Formula, Symmetry, System, Functional, Calculated E_gap [eV], expt.
chalcopyrite AgGaS2, I-42d, +1.5% biaxial strain in the (110) plane, r2SCAN, 1.51, "unstrained AgGaS2 (I-42d): band gap = 2.7 eV (300 K, thermal gap)"
tetradymite-type Sb2SeTe2, R-3m, +4.5% shear strain between [1-100] and [0001], LDA (VWN), 0.00, "unstrained Sb2SeTe2 (R-3m): band gap = 0.34 eV (296 K, optical transmission)"